crystal; symmetry; system; method; remark; result; measured
Co2PdNi3; P3m1; -; revTPSS; -; net spin moment 0.97 Bohr magnetons per atom; -
Cd₄SeTe₃; Pmm2; -; DFT-PBEsol; -; relative energy vs. the Pm polymorph -5.35 meV per atom; -
TaWMo2Se8; Pmm2; +2% biaxial strain in the (010) plane; GFN1-xTB (tight binding); -; calculated band gap 0.00 eV; -
ZrHfSe₄; I4̄m2; under biaxial strain of +1.5% in the (001) plane; DFT-PBEsol; -; calculated band gap 0.00 eV; -
AlGa2N3; I-4m2; -; DFT-PBEsol; -; effective mass of electrons 0.21 mₑ; -
MnPt2Ni9; P4/mmm; -; DFT-PBEsol; -; "DOS within ~0.4 eV of EF 1.381 states/eV per atom; electron spin polarization in an energy window around EF -42.28 %; max. atomic spin moment ms 3.383 Bohr magnetons"; -
zirconium ditelluride (ZrTe₂); P3̄m1; +1% biaxial strain parallel to (0001), zero out-of-plane strain; DFT (LDA); -; "DOS within ~0.2 eV of EF 0.334 states/eV per atom; average band velocity magnitude at EF 5.205 10⁵ m/s; E_strain 1.749 meV per atom; mean in-plane stress (negative in compression) 0.969 GPa"; -
HfTiPb₂O₆; P4/mmm; -; DFT-PBEsol; -; cell volume per atom 13.0 A^3/atom; -
TaTiSiGe; Pmmm; under biaxial strain of -1% in the (010) plane; WC; -; calculated band gap 0.00 eV; -
CsCl-type indium monotelluride; -; -; revPBE; doubtful: it includes the strain energy of another functional's geometry; relative energy vs. the I4/mcm polymorph 218.8 meV per atom; -
CrLaGe₃; P6₃/mmc; under biaxial strain of +3% in the (101̄0) plane; DFT-PBEsol; -; "c lattice constant 5.822 Å; ρ 7.056 g/cc; avg. NN distance rNN 2.615 Å; minimum distance from Ge to its nearest neighbors 2.484 Å; longest Ge–neighbour distance in the first coordination sphere 2.677 Å; perpendicular strain ε⊥ along the (101̄0) normal -1.463 %"; unstrained CrLaGe3 (P63/mmc): a = 6.176, c = 5.745 Å (295 K, neutron powder diffraction)
GeBi₂S₄; I4̄m2; -; DFT-PBEsol; -; ΔEf -0.27 eV per atom; -
SnHgNi₆; R3̄m; -; DFT (LDA); doubtful: it includes the strain energy of another functional's geometry; ΔEf 0.01 eV per atom; -
TaO₂H; P4/mmm; -; DFT-PBE; -; effective mass of electrons 0.48 mₑ; -
LiScBr4; Cmmm; -; PBE+D3(BJ); -; static dielectric constant ε0 15.5; -
Al₂BiLuO₆; R3; under biaxial strain of +1.2% in the (0001) plane; DFT-PBE; -; perpendicular strain ε⊥ along the (0001) normal -0.673 %; -
TaC; P63/mmc; -; PET-OMAD-S (machine-learned potential); without LO-TO splitting; highest phonon wavenumber at q = 0 (without LO–TO splitting) 687 cm^-1; -
Pt₂Pb₃S₄Se; Cm; -; MACE-MPA-0 (machine-learned potential); -; ΔEf -0.26 eV per atom; -
Sc2O3; R-3c; at 2 GPa; DFT-PBE; -; cell volume per atom 11.7 A^3/atom; Sc2O3 (Ia-3) at ambient pressure: volume 11.80 Å³/atom (diffraction)
Ge₂BiGaTe₅; P3m1; -; r²SCAN+rVV10; -; "cell length a 4.161 Å; c lattice constant 17.45 Å; ρ 6.740 g/cc"; -
iron(II) oxide (FeO); I4̄m2; -; DFT-PBE; -; "DOS within ~0.4 eV of EF 1.148 states/eV per atom; max. atomic spin moment ms 2.770 Bohr magnetons"; FeO (Fm-3m): ordered moment 4.03 μB (for Fe, for the composition Fe₀.₉₉O, at 8 K, by neutron diffraction, on a powder)
SnGe3O8; C2/m; +0.5% uniaxial strain along [001]; RPBE; doubtful: the cell may not be fully relaxed; calculated smallest direct gap 1.489 eV; -
Mg3Cd3Sb4; P-42m; at 3 GPa; PBE+D4; -; cell volume per atom 27.7 A^3/atom; -
TaRu2Co3; P3m1; -; MACE-MPA-0 (machine-learned potential); without LO-TO splitting; highest phonon wavenumber at q = 0 (without LO–TO splitting) 249 cm^-1; -
Co₂NF; P4̄m2; -; PET-MAD-S 1.6 (machine-learned potential); without LO-TO splitting; highest phonon wavenumber at q = 0 (without LO–TO splitting) 798 cm^-1; -
Hg₂Cd₅SeTe₆; Imm2; under biaxial strain of +1% in the (001) plane; DFT-r2SCAN; -; cell volume per atom 34.5 A^3/atom; -
Mn₂Se₃O₈; C2/c; -; PBE+U; -; ΔEf -1.55 eV per atom; -
tetragonal ZrOS; P4/nmm; -0.75% biaxial strain in the (001) plane; DFT (LDA); -; cell volume per atom 13.0 A^3/atom; unstrained ZrOS (P213): volume 15.40 Å³/atom (diffraction)
ZnMnSe₂; P3m1; under biaxial strain of -1.6% in the (112̄0) plane; DFT-PBEsol; -; "cell length a 4.012 Å; c lattice constant 6.535 Å; ρ 4.986 g/cc; avg. NN distance rNN 2.446 Å; minimum distance from Se to its nearest neighbors 2.428 Å; longest Se–neighbour distance in the first coordination sphere 2.491 Å"; unstrained Zn0.5Mn0.5Se (alloy, wurtzite, P63mc): density 4.7869 g/cm³ (X-ray density, X-ray diffraction)
Cu₃Pt₃Co; Imm2; under biaxial strain of +2.25% in the (001) plane; SevenNet-l3i5 (machine-learned potential); -; "E_strain 9.341 meV per atom; mean in-plane stress (negative in compression) 5.127 GPa"; -
VTaO4; Cmc21; at 5 GPa; DFT-PBEsol; -; net spin moment 0.33 Bohr magnetons per atom; -
GaAlO3; Cm; -0.75% biaxial strain in the (001) plane; DFT-PBEsol; -; "longest O–neighbour distance in the first coordination sphere 2.037 Å; perpendicular strain ε⊥ along the (001) normal 0.472 %"; -